First-principles data

Cd₄MgSe₅ (I4̄m2) was studied in LDA, where its cell volume per atom equals 27.2 Å3/atom.
Hg₃As₂I₂ (C2/m) was studied in r2SCAN+D3(BJ)+SOC, where its cell volume per atom equals 31.0 Å3/atom.
Al₃PSb₂ (I4̄m2) (6 GPa) was studied in r2SCAN, where its cell volume per atom equals 24.2 Å3/atom.
Mg₂PtRhCu₄ (I4/mmm) was studied in r2SCAN, where its cell volume per atom equals 13.4 Å3/atom.
Within AM05, Co₂Ga₂Ge (P3̄m1) is found to have a cell volume per atom of 13.1 Å3/atom.
Hg2Zn2S3Te (P3m1) was studied in PBEsol+U, where its cell volume per atom equals 23.8 Å3/atom.
Sr₃Ga₂SnPb (Imm2) was studied in PET-OMAD-S (machine-learned potential), where its cell volume per atom equals 30.5 Å3/atom.
Cs₃Ag₃As₂ (R3̄m) was studied in r2SCAN, where its cell volume per atom equals 33.4 Å3/atom.
Within SevenNet-0 (machine-learned potential), In₅AlAs₆ (R3) is found to have a cell volume per atom of 28.5 Å3/atom.
Within MACE-MPA-0 (machine-learned potential), InGaAl₂SbAs₃ (Cm) is found to have a cell volume per atom of 21.1 Å3/atom.
In2AlGaTe4 (I-42m) was studied in r2SCAN, where its cell volume per atom equals 31.1 Å3/atom.
Ti₃MoAl₂ (P3̄m1) was studied in vdW-DF-cx, where its cell volume per atom equals 15.7 Å3/atom.
Within PET-OMAD-S (machine-learned potential), Ge₅SnS₄Se₂ (P3̄m1) is found to have a cell volume per atom of 20.6 Å3/atom.
Within r2SCAN+D3(BJ)-ATM+SOC, CsVN2 (Fd-3m) is found to have a cell volume per atom of 17.9 Å3/atom.
AgAlO2 (I-42d) was studied in PET-OMAD-S (machine-learned potential), where its cell volume per atom equals 12.6 Å3/atom. In the lab, AgAlO2 (P63/mmc) shows a volume of 11.09 Å³/atom (diffraction).
Within r2SCAN, TaRhRu₂ (I4̄m2) is found to have a cell volume per atom of 14.5 Å3/atom.